Calculated properties

MN15 run on lanthanum titanium tantalum oxide (LaTiTaO6) (P-31c) finished: computed smallest direct gap = 7.214 eV
DD-RSH-CAM run on scheelite SrWO4, -3% uniaxial deformation along [110] finished: computed smallest direct gap = 7.715 eV
PBEsol0 run on zinc aluminum selenide (Zn3Al2Se6) (R3) finished: computed smallest direct gap = 3.357 eV
LDA run on cubic K2SnCl6 (Fm-3m), -1% biaxial strain in the (001) plane finished: computed smallest direct gap = 1.837 eV
mBJ run on akimotoite (MgSiO3) (R-3), under biaxial strain of +3% in the (11-20) plane finished: computed smallest direct gap = 7.684 eV; vs experimental value: unstrained MgSiO3 (enstatite, Pbca): band gap 8.8 eV (300 K, normal-incidence specular reflectance)
r²SCAN run on Bi2GeO5 (Cmc2_1), under biaxial strain of +1% in the (100) plane finished: computed smallest direct gap = 2.984 eV; vs experimental value: Bi2GeO5 (orthorhombic, Cmc21): optical gap 3.35 eV (powder, nanostructure, from absorption edge near 370 nm, nanosheet microflowers, UV-vis diffuse reflectance)
HSE run on HgCd3Se2Te2 (P3m1) finished: computed smallest direct gap = 0.547 eV, harmonic mean of the directional hole effective masses = 0.176 m_e
LDA run on lead zinc telluride (PbZnTe2) (R3m), under biaxial strain of +1% in the (0001) plane finished: computed smallest direct gap = 0.904 eV
TASK run on calcium lead sulfide (CaPb2S3) (I4/mmm) finished: computed smallest direct gap = 2.133 eV
HSE run on YAsO4 (P21/c) finished: computed smallest direct gap = 4.132 eV
SOGGA11 run on molybdenum selenide (MoSe2) (P-6m2) finished: computed smallest direct gap = 1.537 eV; vs experimental value: MoSe2 (P63/mmc): smallest direct gap 1.54 eV (spectroscopic ellipsometry)
optB88-vdW run on indium gallium aluminum phosphide (In2Ga3Al2P7) (R3m), -0.75% uniaxial deformation along [1-100] finished: computed smallest direct gap = 1.105 eV
evGW@r²SCAN run on In2Sb4O8BrCl (I4/mmm) finished: computed smallest direct gap = 2.834 eV
HSE run on hafnium manganese iridium germanide (HfMnIrGe) (F-43m) finished: computed smallest direct gap = 1.100 eV, polycrystalline shear modulus in the Voigt-Reuss-Hill approximation = 108.9 GPa, E_Hill = 280.5 GPa, c11 = 363.6 GPa, c12 = 149.4 GPa, c44 = 110.1 GPa
r²SCAN+D3(BJ) run on C14H18Ag2Cl4N2 (C2/m) finished: computed smallest direct gap = 0.769 eV
HSE run on BeZn6S7 (R3m) finished: computed smallest direct gap = 3.614 eV, median optical transition energy = 7.670 eV
r²SCAN+D3(BJ) run on C12H10Cl2ZnN2O4 (P-1) finished: computed smallest direct gap = 2.941 eV
r²SCAN run on zirconium titanium nickel silicide (ZrTiNi2Si2) (P-4m2) finished: computed smallest direct gap = 0.852 eV
RS-DDH run on P4SO6 (P2_1/c) finished: computed smallest direct gap = 6.154 eV
HSE06+D3 run on C10H4F2O2Te (Pnma) finished: computed smallest direct gap = 3.726 eV, polycrystalline shear modulus in the Voigt-Reuss-Hill approximation = 3.68 GPa, E_Hill = 9.76 GPa, ν_VRH = 0.326
r²SCAN run on magnesium gallium hafnium nitride (MgGa2HfN4) (P2/m), fixed MgSc2HfN4 cell finished: computed smallest direct gap = 2.001 eV
DSH run on tetragonal scheelite BiVO4 (I4_1/a), (001) in-plane biaxial strain of +1.6%, no out-of-plane cell relaxation finished: computed smallest direct gap = 4.232 eV
MN12-SX run on KAsSeTe (R3m) finished: computed smallest direct gap = 1.848 eV
HSE run on Mg2P2O7 (P2_1/c) finished: computed smallest direct gap = 7.678 eV
HSE06+D3 run on SiCl3 (R-3), under +0.75% shear between [1-100] and [11-20] (remark: doubtful: the k-points may have missed a band edge, or a crossing of bands) finished: computed smallest direct gap = 6.592 eV
HSE run on wurtzite GaP, under 6 GPa finished: computed smallest direct gap = 2.360 eV, harmonic mean of the directional hole effective masses = 0.299 m_e; vs experimental value: GaP (phase not stated) at ambient pressure: hole mass 0.6 m_e (4 K); GaP (wurtzite, P63mc): band gap 2.13 eV (nanostructure, 4 K)
HSE run on Hf2Pd2GaBi intermetallic (P-4m2) finished: computed smallest direct gap = 0.434 eV
r²SCANh run on MgGeZnSe3 (P3m1) finished: computed smallest direct gap = 1.790 eV
GFN1-xTB (tight binding) run on ordered MoS0.5Se1.5 (P3m1), (0001) in-plane biaxial strain of +3%, no out-of-plane cell relaxation (remark: doubtful: it relaxed to a cell whose proportions differ from the given one's by over 8%) finished: computed smallest direct gap = 0.670 eV
LC-ωPBE run on gold rhodium selenide (AuRhSe2) (P6_3/mmc) finished: computed smallest direct gap = 6.125 eV
HSE run on Mg4SnSe5 (R-3m), +2.25% shear strain between [0001] and [11-20] finished: computed smallest direct gap = 1.993 eV, harmonic mean of the directional hole effective masses = 0.594 m_e
HSE run on calcium gold phosphide (Ca2AuP) (R3m) finished: computed smallest direct gap = 1.169 eV, harmonic mean of the directional hole effective masses = 0.691 m_e, polycrystalline shear modulus in the Voigt-Reuss-Hill approximation = 18.04 GPa, E_Hill = 46.56 GPa, c11 = 70.00 GPa, c12 = 27.52 GPa